First-principles data

PBE+U gives monoclinic Nd8Co4O17 (C2) a lattice constant a of 11.15 Å, a lattice constant b of 10.72 Å, a lattice constant c of 6.885 Å and a β of the conventional cell of 114.4 °.
DFT (PBE) predicts that tetragonal ordered Sn0.25Si0.75 (P-4m2) (uniaxial strain ∥ [110]: +1.5%) has a lattice constant a of 4.083 Å, a lattice constant c of 5.766 Å, a density of 3.507 g/cm³, a mean distance to the nearest neighbour of 2.460 Å, a shortest distance from Si to its first shell of neighbours of 2.418 Å and a longest distance from Si to its first shell of neighbours of 2.586 Å.
DFT (PBEsol) predicts that monoclinic Ti2NbMoS8 (C2/m) has a lattice constant a of 11.43 Å, a lattice constant b of 6.873 Å, a lattice constant c of 6.628 Å, a density of 4.149 g/cm³, a mean distance to the nearest neighbour of 2.411 Å and a β of the conventional cell of 123.7 °.
DFT (PBE) gives rhombohedral ordered Mg0.5Cd0.5SnO3 (R3) (+1% (0001) biaxial strain) a lattice constant a of 5.510 Å, a lattice constant c of 14.53 Å, a density of 6.132 g/cm³, a mean distance to the nearest neighbour of 2.104 Å, a shortest distance from Sn to its first shell of neighbours of 2.080 Å and a longest distance from Sn to its first shell of neighbours of 2.160 Å.
When MgAg3 (Pm-3m) is measured, a = 4.109 Å (diffraction). DFT (PBEsol) predicts that L12 MgAg3 (Pm-3m) has a lattice constant a of 4.079 Å, a density of 8.511 g/cm³, a mean distance to the nearest neighbour of 2.884 Å, a shortest distance from Mg to its first shell of neighbours of 2.884 Å and a longest distance from Mg to its first shell of neighbours of 2.884 Å.
DFT (PBE) predicts that tetragonal ZnCu2 (I4/mmm) has a lattice constant a of 2.938 Å, a lattice constant c of 8.834 Å, a density of 8.383 g/cm³, a mean distance to the nearest neighbour of 2.538 Å, a shortest distance from Zn to its first shell of neighbours of 2.554 Å and a longest distance from Zn to its first shell of neighbours of 2.554 Å.
DFT (PBEsol) gives orthorhombic ordered Mg0.5Zn0.5O (Pmn2_1) a lattice constant a of 3.269 Å, a lattice constant b of 5.607 Å, a lattice constant c of 5.175 Å, a density of 4.260 g/cm³ and a mean distance to the nearest neighbour of 1.970 Å.
DFT (PBEsol) predicts that monoclinic ordered Hf0.5Zr0.5O2 (P2_1/m) (+0.8% (001) biaxial strain) has a lattice constant a of 5.195 Å, a lattice constant b of 3.599 Å, a lattice constant c of 7.093 Å, a density of 8.358 g/cm³, a mean distance to the nearest neighbour of 2.060 Å and a shortest distance from Zr to its first shell of neighbours of 2.062 Å.
DFT (PBE) predicts that tetragonal LuTiAl2O6 (P4/mmm) (pressure: 2.5 GPa) has a lattice constant a of 5.146 Å, a lattice constant c of 3.637 Å, a density of 6.427 g/cm³, a mean distance to the nearest neighbour of 1.969 Å and a mean distance from the Ti site to its 12 nearest neighbours of 2.569 Å.
In the lab, Mg3Al2N4 (hexagonal) shows a density of 3.05 g/cm³. DFT (PBEsol) gives monoclinic Mg3Al2N4 (C2/c) a lattice constant a of 9.860 Å, a lattice constant b of 7.264 Å, a lattice constant c of 5.430 Å, a density of 3.124 g/cm³, a mean distance to the nearest neighbour of 1.976 Å and a β of the conventional cell of 90.23 °.
DFT (r2SCAN) gives rhombohedral ordered Cd0.5Hg0.5Se (R3m) (-3% (0001) biaxial strain) a lattice constant a of 4.233 Å, a lattice constant c of 21.92 Å, a density of 6.899 g/cm³, a mean distance to the nearest neighbour of 2.639 Å, a shortest distance from Se to its first shell of neighbours of 2.631 Å and a longest distance from Se to its first shell of neighbours of 2.654 Å.
DFT (PBE) gives trigonal Mg6S3Te2Se (P31m) (+0.5% (0001) biaxial strain) a lattice constant a of 7.423 Å, a lattice constant c of 6.865 Å, a density of 2.921 g/cm³, a mean distance to the nearest neighbour of 2.540 Å, a shortest distance from Te to its first shell of neighbours of 2.748 Å and a longest distance from Te to its first shell of neighbours of 2.825 Å.
DFT (PBEsol) predicts that tetragonal Cs2LiGaI6 (P4/mmm) has a lattice constant a of 5.753 Å, a lattice constant c of 11.56 Å, a density of 4.789 g/cm³ and a mean distance to the nearest neighbour of 3.025 Å.
Experiment gives SrB6 (Pm-3m) a = 4.19 Å (cubic hexaboride) and a density of 3.39 g/cm³. DFT (PBEsol) predicts that SrB6 (Pm-3m) has a lattice constant a of 4.176 Å, a density of 3.478 g/cm³ and a mean distance to the nearest neighbour of 1.891 Å.
PBE+D3(BJ) gives rhombohedral AuAlI4 (R-3m) (pressure: 1 GPa) a lattice constant a of 4.056 Å, a lattice constant c of 37.83 Å, a density of 6.761 g/cm³, a mean distance to the nearest neighbour of 2.885 Å, a shortest distance from Al to its first shell of neighbours of 2.868 Å and a longest distance from Al to its first shell of neighbours of 2.868 Å.
Measurements on NiAs (Cmc21) find a = 10.857, b = 6.268, c = 5.034 Å (diffraction, on the paper's own axes). Measurements on NiAs (nickeline, P63/mmc) find a density of 7.78 g/cm³ (specific gravity). DFT (PBEsol) predicts that orthorhombic NiAs (nickel arsenide) (Cmc2_1) has a lattice constant a of 10.82 Å, a lattice constant b of 6.201 Å, a lattice constant c of 4.963 Å, a density of 7.997 g/cm³ and a mean distance to the nearest neighbour of 2.361 Å.
DFT (r2SCAN) gives monoclinic ordered Hf0.5Ti0.5Si (P2_1/m) (+2.4% (001) biaxial strain) a lattice constant a of 5.242 Å, a lattice constant b of 3.786 Å, a lattice constant c of 6.593 Å, a density of 7.172 g/cm³, a mean distance to the nearest neighbour of 2.562 Å and a shortest distance from Hf to its first shell of neighbours of 2.685 Å.
DFT (PBEsol) gives rhombohedral Hf2TiNbN4 (R3m) (+2% (0001) biaxial strain) a lattice constant a of 3.170 Å, a lattice constant c of 29.90 Å, a density of 10.60 g/cm³, a mean distance to the nearest neighbour of 2.198 Å, a shortest distance from Nb to its first shell of neighbours of 2.209 Å and a longest distance from Nb to its first shell of neighbours of 2.232 Å.
DFT (PBE) gives cubic V6Ni7Ga16 (Fm-3m) a lattice constant a of 11.81 Å.
DFT (PBE) gives Mg4Co3Ni5 (P63/mmc) a lattice constant a of 4.779 Å and a lattice constant c of 15.95 Å.
DFT (PBEsol) gives tetragonal ordered In0.125Al0.875N (P4/mmm) a lattice constant a of 2.941 Å, a lattice constant c of 16.57 Å, a density of 4.817 g/cm³ and a mean distance to the nearest neighbour of 1.997 Å.
When BiTaO4 (phase not stated) is measured, the density is 9.149 g/cm³ (from XRD lattice parameters). DFT (PBE) gives BiTaO4 (Cmmm) a lattice constant a of 7.253 Å, a lattice constant b of 7.393 Å, a lattice constant c of 3.250 Å, a density of 8.652 g/cm³, a mean distance to the nearest neighbour of 2.056 Å and a shortest distance from Bi to another atom of 2.328 Å.
DFT (PBEsol) gives orthorhombic LaNiIn2 (Cmmm) a lattice constant a of 4.504 Å, a lattice constant b of 18.61 Å, a lattice constant c of 4.390 Å, a density of 7.712 g/cm³, a mean distance to the nearest neighbour of 2.742 Å and a shortest distance from In to its first shell of neighbours of 2.502 Å.
DFT (PBEsol) gives orthorhombic NbW3O8 (Cmmm) (uniaxial strain ∥ [001]: +3%) (remark: doubtful: the cells may differ in a second way, such as a distortion that only some of them made, so their differences needn't come from the stated change) a lattice constant a of 6.908 Å, a lattice constant b of 6.953 Å, a density of 9.411 g/cm³, a mean distance to the nearest neighbour of 1.985 Å, a shortest distance from O to its first shell of neighbours of 1.956 Å and a longest distance from O to its first shell of neighbours of 2.101 Å.
In experiments on CaSi (Cmcm), a = 4.59, b = 10.795, c = 3.91 Å (diffraction, on the paper's own axes) and the density is 2.39 g/cm³. DFT (PBE) gives CrB-type calcium monosilicide a lattice constant a of 4.536 Å, a lattice constant b of 10.77 Å, a lattice constant c of 3.900 Å, a density of 2.377 g/cm³, a mean distance to the nearest neighbour of 2.768 Å and a shortest distance from Ca to another atom of 3.086 Å.
DFT (PBEsol) gives tetragonal ordered Cd0.6Hg0.4Se (I-4m2) (-3.6% (110) biaxial strain) a lattice constant a of 4.374 Å, a lattice constant c of 29.28 Å, a density of 6.744 g/cm³, a mean distance to the nearest neighbour of 2.628 Å, a shortest distance from Se to its first shell of neighbours of 2.623 Å and a longest distance from Se to its first shell of neighbours of 2.644 Å.
DFT (PBEsol) gives rhombohedral ordered In0.125Ga0.5Al0.375Sb (R3m) (pressure: 2 GPa) a lattice constant a of 4.324 Å, a lattice constant c of 84.63 Å, a density of 5.267 g/cm³, a mean distance to the nearest neighbour of 2.633 Å, a shortest distance from Al to its first shell of neighbours of 2.639 Å and a longest distance from Al to its first shell of neighbours of 2.644 Å.
DFT (PBE) predicts that tetragonal HfNbO4 (P-4m2) (-2% (001) biaxial strain) has a lattice constant a of 3.507 Å, a lattice constant c of 5.206 Å, a density of 8.699 g/cm³, a mean distance to the nearest neighbour of 2.030 Å, a shortest distance from O to its first shell of neighbours of 2.021 Å and a longest distance from O to its first shell of neighbours of 2.040 Å.
DFT (PBEsol) gives monoclinic ordered Sn0.2Ge0.4Si0.4 (Cm) (-2% (100) biaxial strain) a lattice constant a of 13.46 Å, a lattice constant b of 3.982 Å, a lattice constant c of 9.760 Å, a density of 4.611 g/cm³, a mean distance to the nearest neighbour of 2.411 Å and a shortest distance from Ge to its first shell of neighbours of 2.393 Å.
PBE+U gives monoclinic K2MnFeF8 (P2_1/c) a lattice constant a of 5.991 Å, a lattice constant b of 7.748 Å, a lattice constant c of 7.746 Å and a β of the conventional cell of 90.80 °.
DFT (PBE) predicts that Sn5Si7 (P3m1) has a lattice constant a of 4.203 Å, a lattice constant c of 20.80 Å, a density of 4.124 g/cm³, a mean distance to the nearest neighbour of 2.506 Å, a shortest distance from Sn to its first shell of neighbours of 2.592 Å and a longest distance from Sn to its first shell of neighbours of 2.867 Å.
DFT (PBE) gives orthorhombic Pd2Ni3 (Immm) (spin-polarized, FM) a lattice constant a of 2.671 Å, a lattice constant b of 3.550 Å, a lattice constant c of 13.54 Å, a density of 10.06 g/cm³ and a mean distance to the nearest neighbour of 2.501 Å.